HISS run on cubic InMgRh2 [Fm-3m, #225] (remark: without LO-TO splitting) finished: highest phonon wavenumber at q = 0 (without LO–TO splitting) = 291 cm^-1
PBEsol+D3(BJ) run on cubic GeMg2S4 [Fd-3m, #227] finished: computed bandgap energy = 0.31 eV
DFT (LDA) run on rhombohedral CSi7 [R3, #146] (remark: doubtful: the cells may differ in a second way, such as a distortion that only some of them made, so their differences needn't come from the stated change) finished: mean atomic volume = 14.9 Å3/atom
DFT-PBEsol run on cubic AgAlGe [F-43m, #216] finished: DOS within ~0.2 eV of E_F = 0.234 states/eV per atom, Fermi-surface average of v_F = 8.348 10⁵ m/s, elastic stiffness c11 = 82.86 GPa, elastic stiffness c12 = 75.50 GPa, elastic stiffness c44 = -2.24 GPa
PET-MAD-S 1.6 (machine-learned potential) run on RaP2O6 [P-31m] finished: mean atomic volume = 12.3 Å3/atom
DFT-r2SCAN run on Ca2Mg3Pd2 [C2/m], +2% biaxial strain in the (001) plane finished: mean atomic volume = 23.3 Å3/atom
r2SCAN+rVV10 run on rhombohedral CrF6Ni [R-3, #148] finished: mean atomic volume = 11.0 Å3/atom
BEEF-vdW run on triclinic ClLuMoO4 [P-1, #2] finished: mean atomic volume = 17.5 Å3/atom
DFT-HSE06 run on tetragonal In2Pd [I4/mcm, #140] finished: mean atomic volume = 20.6 Å3/atom
DFT-HSE06 run on orthorhombic Br3FK2V [Immm, #71] (remark: not the ground state) finished: theoretical density = 3.381 g/cc, average nearest-neighbor distance = 2.684 Å, lattice parameter a = 4.168 Å, cell length b = 5.336 Å, unit-cell parameter c = 17.13 Å, average distance from the Br site to the atoms in its nearest-neighbour shell = 2.686 Å
r2SCAN+rVV10 run on cubic CaCd2La [Fm-3m, #225] finished: formation enthalpy = -0.42 eV atom⁻¹
DFT-r2SCAN run on orthorhombic BaMgSr2Te4 [Cmmm, #65] finished: ε(0) = 15.7
DFT-HSE06 run on ScGaBi2S6 [Pm] finished: computed minimum direct band gap = 1.697 eV
DFT-PBEsol run on cubic AlMn2Mo [Fm-3m, #225], (001) plane strained biaxially by -4.5%, remaining dimensions unchanged (remark: without LO-TO splitting) finished: highest phonon wavenumber at q = 0 (without LO–TO splitting) = 424 cm^-1
DFT-HSE06 run on tetragonal Pd4Ti [I4/m, #87] finished: DOS within ~0.4 eV of E_F = 0.628 states/eV per atom
DFT-HSE06 run on ZnCuTeF [P4/nmm] finished: lowest ω_opt(Γ) (< 0 if imaginary) = -45.10 cm^-1
DFT-HSE06 run on orthorhombic GePb [Imm2, #44] (remark: doubtful: it includes the strain energy of another functional's geometry) finished: formation enthalpy = 0.23 eV atom⁻¹
DFT-r2SCAN run on rhombohedral AgCNS [R3m, #160] finished: formation enthalpy = 0.19 eV atom⁻¹; vs observed: AgCNS (C2/c): formation enthalpy 21 kcal/mol
DFT-r2SCAN run on Cd6SeS3Te2 [C2], +1.2% shear strain between [100] and [010] finished: computed minimum direct band gap = 0.975 eV
r2SCAN+D3(BJ) run on 1T-tantalum disulphide, +1.2% [11-20] uniaxial strain finished: mean atomic volume = 19.5 Å3/atom; vs observed: unstrained TaS2 (Fmm2): volume 35.06 Å³/atom (diffraction)
PBEsol+U run on rhombohedral AlCl6Cr [R-3, #148] finished: magnetic moment per atom = 0.38 μB/atom
DFT-r2SCAN run on W3VCN [Imm2], -3% biaxial strain in the (010) plane finished: mean atomic volume = 11.2 Å3/atom
DFT (LDA) run on trigonal CN3NbW3 [P3m1, #156] finished: mean atomic volume = 10.2 Å3/atom
HLE17 run on orthorhombic Pb3Se4Sr [Cmmm, #65], cell parameters taken from SrPb3S4 finished: computed minimum direct band gap = 1.218 eV
r2SCAN+rVV10 run on monoclinic Mo3S2SeTe3 [Cm, #8], under an applied pressure of 4 GPa finished: computed bandgap energy = 0.55 eV
DFT-r2SCAN run on monoclinic GaIn2P3Y6 [C2/m, #12], (010) plane strained biaxially by +1%, remaining dimensions unchanged (remark: without LO-TO splitting) finished: highest phonon wavenumber at q = 0 (without LO–TO splitting) = 302 cm^-1
DFT-HSE06 run on rhombohedral In5PSb4 [R3m, #160] (remark: doubtful: it includes the strain energy of another functional's geometry) finished: formation enthalpy = -0.21 eV atom⁻¹
DFT-HSE06 run on Sr3VPO8 [R3m], at 10 GPa finished: computed minimum direct band gap = 5.896 eV
DFT (LDA) run on monoclinic AlGaSSe [Pm, #6] finished: formation enthalpy = -0.77 eV atom⁻¹
DFT-HSE06 run on TiRu [Pnma] finished: formation enthalpy = -0.56 eV atom⁻¹; vs observed: TiRu (Pm-3m): formation enthalpy -154 kJ/mol (by calorimetry)
DFT-r2SCAN run on rhombohedral As2B3InSb2 [R3m, #160] finished: formation enthalpy = 0.23 eV atom⁻¹
DFT-r2SCAN run on stishovite (SiO2) [P42/mnm], -3% uniaxial strain along [100] finished: computed bandgap energy = 6.70 eV; vs observed: unstrained SiO2 (P42/mnm): optical gap 8.75 eV (single crystal, 290 K, optical absorption threshold)